DFT results

formula	symmetry	case	theory	remark	result	measured
In6AsPS4	C2/m	-	r2SCAN	-	atomic volume 22.0 A^3/atom	-
CsRb3K2As2	P3m1	-	r2SCAN+D3(BJ)	doubtful: it includes the strain energy of another functional's geometry	ΔH_f -0.46 eV per atom	-
Mg2HgZn2Se5	R3m	+3% uniaxial deformation along [11-20]	PET-OMat-S+D3(BJ) (machine-learned potential)	-	strain energy 3.353 meV atom⁻¹; uniaxial stress (tension positive) 1.407 GPa	-
YCuSSe	Cmm2	-	HSE06	-	ρ 4.978 g/cm3; average nearest-neighbor distance ⟨d_NN⟩ 2.572 Å; lattice parameter a 8.865 Å; unit cell dimension b 9.333 Å; unit cell dimension c 4.249 Å; average distance from the Cu site to its 4 nearest neighbors 2.530 Å	-
Fe6IrRh2Au3	C2/m	-	MS-B86bl	doubtful: it includes the strain energy of another functional's geometry	enthalpy of mixing ΔH_mix from the P4/mmm end members Fe2RhAu and Fe2IrAu -4.068 meV atom⁻¹	-
Cs2Al2P2S	C2/m	-	HSE06	-	minimum distance from Cs to its nearest neighbors 3.377 Å; longest center-to-vertex distance in the Cs coordination polyhedron 3.377 Å	-
WMoNi2	Pm	-	MACE-MPA-0 (machine-learned potential)	-	ΔH_f -0.01 eV per atom	-
Sn4Se7S	R3m	-	SCAN+rVV10	-	ΔH_f -0.36 eV per atom	-
K2PtS2	Cmc2_1	under 4 GPa	PBEsol	-	atomic volume 22.3 A^3/atom	K2PtS2 (Immm) at ambient pressure: volume 23.82 Å³/atom (diffraction)
Mg3SSe2	Immm	+2% equibiaxial strain in (001)	HSE06	-	computed lowest direct band-gap energy E_dir 2.978 eV	-
VRuIrPt	Pmmm	-	WC	-	density of states within about 0.2 eV of the Fermi energy 0.549 states/eV per atom; average band velocity magnitude at E_F 4.739 10⁵ m/s	-
A15 V3Sb	Pm-3n	-	rSCAN	-	atomic volume 14.7 A^3/atom	volume 15.07 Å³/atom (diffraction)
NbW3	Immm	-	PBEsol	doubtful	average band velocity magnitude at E_F 7.827 10⁵ m/s	-
wurtzite SiGe	P6_3mc	under 4 GPa	Tersoff (force field)	without LO-TO splitting	maximum zone-center phonon frequency (no LO-TO splitting) 471 cm-1	Si0.5Ge0.5 (diamond-type random alloy, Fd-3m): highest zone-centre phonon 490 cm⁻¹ (film, 300 K, Raman scattering)
tin carbide	P4_2/mnm	+1% uniaxial deformation along [001]	r2SCAN+D3(BJ)-ATM	-	lowest Γ-point phonon frequency excluding acoustic modes (imaginary reported as negative) 47.74 cm-1	-
In5ScN6	P31m	-	LDA	doubtful: it includes the strain energy of another functional's geometry	ΔH_f -0.50 eV per atom	-